First-principles data

According to SevenNet-0 (machine-learned potential), LiAlTi2O6 (P4/mmm) has a formation energy from the elements of -2.29 eV per atom.

At the DFT (r2SCAN) level, ZrRuN2 (P4/mmm) (remark: doubtful: it includes the strain energy of another functional's geometry) shows a formation energy from the elements of -0.76 eV per atom.

According to SevenNet-0 (machine-learned potential), TiSnSi2O8 (P3) has a formation energy from the elements of -2.50 eV per atom.

According to DFT-PBEsol, Fe2PtCo (Pmmm) has a formation energy from the elements of -0.07 eV per atom.

According to DFT-PBE, ordered Sn0.25Ge0.125Si0.625 (Cm) has a formation energy from the elements of 0.13 eV per atom.

According to MACE-MPA-0 (machine-learned potential), W2TaGeSi5 (Cm) has a formation energy from the elements of -0.30 eV per atom.

At the MACE-MPA-0+D3(BJ) (machine-learned potential) level, indium(II) telluride (P-6m2) shows a formation energy from the elements of -0.27 eV per atom. Measurements on InTe (I4/mcm) find a formation enthalpy of -71.2 kJ/mol, or -0.369 eV/atom (298.15 K, direct synthesis in a calorimetric bomb).

At the r2SCAN+D3(BJ) level, AlB3N3P (Pmm2) shows a formation energy from the elements of -0.63 eV per atom.

At the DFT-PBE level, WReSe4 (P-6m2) (remark: doubtful: it includes the strain energy of another functional's geometry) shows a formation energy from the elements of -0.29 eV per atom.

According to optB88-vdW, KPb2O6I (Fm-3m) (remark: doubtful: it includes the strain energy of another functional's geometry) has a formation energy from the elements of -0.88 eV per atom.

According to DFT (LDA), Zr3AlC2 MAX phase (remark: doubtful: it includes the strain energy of another functional's geometry) has a formation energy from the elements of -0.84 eV per atom.

According to DFT-PBEsol, TaWAl (P-6m2) has a formation energy from the elements of 0.22 eV per atom.

At the revPBE+D3(BJ) level, magnesium germanium nitride (R-3m) (remark: doubtful: it includes the strain energy of another functional's geometry) shows a formation energy from the elements of -0.52 eV per atom.

At the PET-MAD-S 1.6 (machine-learned potential) level, YAl2N3 (P-3m1) shows a formation energy from the elements of -1.42 eV per atom.

According to PET-OMAD-S (machine-learned potential), CsRbSiBrI5 (Imm2) has a formation energy from the elements of -1.03 eV per atom.

According to DFT-PBEsol, NaFeHf2O6 (I-42m) (remark: not the ground state) has a formation energy from the elements of -2.55 eV per atom.